Formula & Symmetry & System & Theory & Remark & Result & experiment \\
\hline
Cd2MgTe3 & P3m1 & uniaxial strain ε = -1.2% along [11-20] & GGA-PBEsol & - & effective mass of electrons 0.09 mₑ & - \\
Zn3Mn & Cmmm & same cell size and shape as MnCu3 & PW91 & - & net spin moment 0.50 μB/atom & - \\
Sb2Te3 & R-3m & uniaxial strain ε = +1.5% along [11-20] & PBE+D3(BJ) & - & frequency of the lowest Γ-point optical mode (negative values denote imaginary frequencies) 52.09 1/cm & - \\
Al2PAs & R3m & - & SCAN & - & effective mass of electrons 0.32 mₑ & - \\
ReAsF & P-6m2 & - & rev-vdW-DF2 & doubtful; without LO-TO splitting & maximum zone-center phonon frequency (no LO-TO splitting) 413 1/cm & - \\
Hf3GeO8 & Cm & - & optB88-vdW & doubtful: it includes the strain energy of another functional's geometry & enthalpy of formation -3.24 eV/atom & - \\
orthorhombic Cu3LaBa2O7 & - & at p = 5 GPa & PET-OMAD-S (machine-learned potential) & - & V/N 13.0 Å³ per atom & - \\
rhombohedral LaAlO3 & R-3c & at 3 GPa & GGA-PBEsol & - & calculated Eg (direct) 3.942 eV & LaAlO3 (R-3c) at ambient pressure: band gap 5.6 eV (single crystal, optical measurement) \\
SnO & - & free-standing 2D crystal & GGA-PBE & - & E_vac − E_VBM 5.23 eV & - \\
BaSrTi2O6 & Fm-3m & - & GGA-PBE & - & effective mass of electrons 0.59 mₑ & - \\
delafossite CuYO2 & R-3m & - & LAK & - & calculated Eg (direct) 3.030 eV & - \\
TaSbO5 & Pmma & - & MACE-MPA-0 (machine-learned potential) & - & V/N 14.3 Å³ per atom & - \\
PtMnK4F12 & R-3m & - & PBE+U & - & net spin moment 0.17 μB/atom & - \\
MgPbZn4S6 & R3m & - & GGA-PBEsol & - & effective mass of electrons 0.94 mₑ & - \\
Hf2NbSr3O9 & P4/mmm & - & GGA-PBEsol & - & V/N 13.5 Å³ per atom & - \\
GaInY2O6 & P-6m2 & +2.4% [11-20]/[0001] shear strain & DFT-LDA & - & effective mass of electrons 0.36 mₑ & - \\
ZnHgSeTe & Pmm2 & - & GGA-PBE & without LO-TO splitting & maximum zone-center phonon frequency (no LO-TO splitting) 171 1/cm & - \\
TaSiC2 & P6_3mc & - & DFT-LDA & - & enthalpy of formation 0.11 eV/atom & - \\
GeC & P6_3/mmc & - & PBEsol0 & - & calculated bandgap 2.07 eV & - \\
AlN & - & under biaxial strain of +1.6% in the (10-10) plane, other dimensions fixed & DFT-LDA & - & mean NN distance 1.887 angstrom; shortest Al–neighbor distance in the first coordination shell 1.887 angstrom; longest Al–neighbour distance in the first coordination sphere 1.906 angstrom & - \\
Pb2CdI6 & P3m1 & - & DFT-LDA & - & elastic stiffness coefficient c13 10.80 GPa; elastic stiffness coefficient c33 23.24 GPa; elastic stiffness coefficient c44 6.86 GPa & - \\
Pt2LiAg3H4 & C2 & - & GGA-PBEsol & - & lattice parameter a 4.674 angstrom; lattice parameter b 10.39 angstrom; lattice parameter c 4.680 angstrom; crystallographic density Dx 10.88 g/cm³; mean NN distance 1.792 angstrom; β (conventional cell) 103.2 deg & - \\
TiSSe & P-3m1 & uniaxial strain ε = +2% along [1-100] & GFN1-xTB (tight binding) & doubtful: it relaxed to a cell whose proportions differ from the given one's by over 8% & V/N 18.4 Å³ per atom & - \\
wurtzite CdSe & P6_3mc & +1.2% (0001) biaxial strain & LDA (VWN) & doubtful: the gap is so narrow that the bands may be inverted & hole conductivity effective mass (directional harmonic mean) 0.078 mₑ & unstrained CdSe (P63mc): hole mass 0.6 m_e (density-of-states) \\
AlGa5As6 & Cm & +1% (001) biaxial strain & vdW-DF-cx & - & effective mass of electrons 0.04 mₑ & - \\
clinopyroxene CoCaSi2O6 & - & FM & PBE+U & doubtful & calculated bandgap 3.05 eV & - \\
GaAl3Sb2As2 & Cmm2 & +2.4% (001) biaxial strain & GGA-PBEsol & - & V/N 26.5 Å³ per atom & - \\
B2 AlCo & - & - & GGA-PBEsol & - & crystallographic density Dx 6.343 g/cm³; mean NN distance 2.445 angstrom; lattice parameter a 2.823 angstrom; average nearest-neighbor distance at the 8-coordinate Co site 2.445 angstrom & density 6.04 g/cm³ (given as specific gravity), a = 2.86 Å \\
Si2SSe3 & C2 & - & PET-OMat-S (machine-learned potential) & - & frequency of the lowest Γ-point optical mode (negative values denote imaginary frequencies) 54.66 1/cm & - \\
Sr2RuNbO6 & I4/m & +0.8% biaxial strain in the (001) plane & MACE-MPA-0 (machine-learned potential) & - & elastic strain energy 1.146 meV atom⁻¹; mean in-plane stress σ∥ (positive = tensile) 1.716 GPa & - \\
AgCuPdSn & R3m & - & AM05 & - & calculated bandgap 0.00 eV & - \\
Ti8C5 & R-3m & -2.25% (0001) biaxial strain & GGA-PBE & - & lattice parameter a 5.996 angstrom; lattice parameter c 15.06 angstrom; crystallographic density Dx 4.708 g/cm³; mean NN distance 2.097 angstrom; shortest Ti–neighbor distance in the first coordination shell 2.089 angstrom; longest Ti–neighbour distance in the first coordination sphere 2.144 angstrom & unstrained Ti8C5 (trigonal ordered, R-3m): a = 6.115, c = 14.9 Å \\